r2SCAN+D3(BJ) predicts that In2GeTe in I-42d (remark: doubtful: the gap is so narrow that the bands may be inverted) has an effective mass of electrons of 0.02 m₀. HSE gives ordered Cd0.6Hg0.4S0.6Te0.4 in No. 119 a calculated band gap E_g of 0.72 eV. r²SCAN gives Si13C in No. 44 (external pressure of 15 GPa) a unit-cell edge length a of 3.576 Å, a b lattice parameter of 25.44 Å, a lattice parameter c of 5.069 Å, a density of 2.716 g cm⁻³, a mean nearest-neighbor separation of 2.148 Å and a distance from silicon to the closest atom in its first coordination shell of 1.872 Å. r²SCAN predicts that RhIn2 in Fmmm has a density of 8.718 g cm⁻³, a mean nearest-neighbor separation of 2.726 Å, a unit-cell edge length a of 6.287 Å, a b lattice parameter of 6.293 Å, a lattice parameter c of 12.81 Å and a min. NN distance for Rh of 2.696 Å. HSE gives KTlAu2I4 in I222 a calculated band gap E_g of 3.53 eV. r²SCAN predicts that Mg9Te2SeC9 in P-62m has a formation energy of -0.06 eV per atom. vdW-DF-C09 predicts that Sc2Ni4AlSi3 in P-4m2 (+2.25% shear strain between [110] and [001]) has a D(E) averaged from about 0.2 eV below to about 0.2 eV above E_F of 0.575 states/eV per atom. r²SCAN predicts that InNaSbH in No. 186 has a formation energy of -0.29 eV per atom. r²SCAN predicts that ordered Ga1.5Al1.5N2P in No. 156 (uniaxial strain ε = -3% along [11-20]) has a D(E) averaged from about 0.4 eV below to about 0.4 eV above E_F of 0.056 states/eV per atom, a ΔE vs. the undeformed cell of 8.526 meV per atom and a stress along the uniaxial loading direction (positive for tension) of -6.740 GPa. r²SCAN gives ZrSrTeO6 in No. 149 a density of 4.990 g cm⁻³, a mean nearest-neighbor separation of 2.021 Å, a unit-cell edge length a of 5.415 Å, a lattice parameter c of 5.273 Å and an average distance from the Zr site to its 6 nearest neighbors of 2.106 Å. GGA-PBEsol predicts that Na4CdAs2 in R-3m (+2.4% biaxial strain in the (0001) plane) has a calculated band gap E_g of 0.41 eV. r2SCAN+rVV10 predicts that FeC6Si2N6 in No. 164 has an average volume per atom of 15.1 Å^3/atom. DFT-LDA predicts that V2CrC6 (vanadium chromium carbide) in No. 191 (cell parameters taken from V2CrB6) has a magnetic moment per atom of 0.00 μB per atom. r²SCAN predicts that NaAlCr2O8 (sodium aluminum chromium oxide) in No. 12 has a formation energy of -2.14 eV per atom. r²SCAN gives MnZnB (manganese zinc boride) in No. 65 a density of 6.661 g cm⁻³, a mean nearest-neighbor separation of 2.072 Å, a unit-cell edge length a of 2.826 Å, a lattice parameter c of 2.782 Å and an average distance from the Zn site to its 10 nearest neighbors of 2.669 Å. HSE gives SrAu2P2 (strontium gold phosphide) in No. 139 a calculated band gap E_g of 0.00 eV. GGA-PBEsol gives Rb3RhO4 (rubidium rhodium oxide) in No. 139 an average volume per atom of 19.2 Å^3/atom. HSE06+D3 predicts that CS14 in No. 166 (+1.5% (0001) biaxial strain) has a unit-cell edge length a of 11.21 Å, a lattice parameter c of 11.77 Å, a density of 1.790 g cm⁻³, a mean nearest-neighbor separation of 1.939 Å, a distance from carbon to the closest atom in its first coordination shell of 1.542 Å and a first-shell C bond distance (max.) of 1.542 Å. Experiment gives unstrained CS14 (R-3m) a = 10.668, c = 11.551 Å (diffraction). r²SCAN gives RbIF in No. 139 a bulk elastic modulus of 21 GPa. GGA-PBEsol predicts that AgLaSeSO8 in No. 156 (+2.4% (0001) biaxial strain, out-of-plane dimension fixed) has a ΔE vs. the undeformed cell of 6.690 meV per atom and a half-trace of the in-plane stress tensor (compression negative) of 2.912 GPa. PBEsol+SOC predicts that the Ti-Rh-Co-Cu compound TiRhCoCu in No. 216 has a D(E) averaged from about 0.2 eV below to about 0.2 eV above E_F of 1.108 states/eV per atom, a highest spin magnetic moment among all atomic sites of 0.566 μB and a largest magnitude of the atomic orbital moment μ_L of 0.048 μB. GGA-PBEsol predicts that AuSi4Sb2 in No. 12 (-1% (001) biaxial strain) has a D(E) averaged from about 0.2 eV below to about 0.2 eV above E_F of 0.322 states/eV per atom, a ΔE vs. the undeformed cell of 2.182 meV per atom and a half-trace of the in-plane stress tensor (compression negative) of -1.734 GPa. r²SCAN predicts that the W-Ag-Ni compound WAg2Ni2 in No. 12 (-1% (001) biaxial strain) has an average volume per atom of 14.2 Å^3/atom. r²SCAN predicts that InSc2Al4N7 (indium scandium aluminum nitride) in No. 160 has an effective mass of electrons of 0.42 m₀.